Simulation summary

With r2SCAN+rVV10, we obtain for Mo3CoP4 (P-6m2) an E_form of -0.7 eV/atom. With r2SCAN, we obtain for the (102) surface of YMnC (P42/nnm) a surface energy γ of 1.6 J/m^2. With PBEsol, we obtain for NbCr₂C₂ (No. 164) an incompressibility of 305 GPa. Calculations on the (101̄2) face of Ca₂MnAlSi₂ (No. 164) with r2SCAN yield a work function Φ of 3.1 eV. Calculations on MnFe₃B₅ (No. 63) with r2SCAN yield a volume per atom of 8 Å3/atom. With r2SCAN, we obtain for SrCa₄Si₂ (No. 62) a total magnetic moment per atom of 0.0 Bohr magnetons per atom. With r2SCAN, we obtain for Mn₂PdZn₃ (No. 123) a largest atom-resolved magnetic moment of 3.85 μB, a spontaneous magnetization of 0.00 T, a magnitude of the spin polarization at the Fermi level of 0.00 % and a magnetic energy difference ΔE = E_other − EFM (lowest-energy other order) of -54 meV per magnetic atom. With r2SCAN, we obtain for AgRuTaO₅ (No. 7) a crystallographic density Dx of 8.24 g/cm^3, an E_compound − E_competing phases of 42 meV/atom and an atomization energy per atom of 5.72 eV/atom. Calculations on Rb2SrBeH6 (P-1) with r2SCAN yield an E_form of -0.4 eV/atom. With r2SCAN, we obtain for SnSi3 (R-3m) a volume per atom of 24 Å3/atom. With r2SCAN, we obtain for TbFe2Ge2 (I4/mmm) (remark: 4f moments left out) a total magnetic moment per atom of 1.1 Bohr magnetons per atom. In the lab, it shows a saturation moment per atom of 1.7 μB (in a saturating field, along c, 2 K, SQUID magnetisation at 70 kOe). With r2SCAN+rVV10, we obtain for ZrC₂N₄ (No. 61) a total magnetic moment per atom of 0.0 Bohr magnetons per atom. Calculations on the (111) face of Ag₂CuAsS₄ (No. 121) with r2SCAN+rVV10 (remark: may be polar) yield a surface energy γ of 0.5 J/m^2. Calculations on the (111) face of Co₄Pd₁₂S₇ (No. 217) with r2SCAN yield a surface energy γ of 1.0 J/m^2. Calculations on Ag2ZnSnS3 (Cc) with r2SCAN+rVV10 yield a total magnetic moment per atom of 0.0 Bohr magnetons per atom. With r2SCAN, we obtain for the (210) face of Rh₂WO₆ (No. 136) a surface energy γ of 1.6 J/m^2.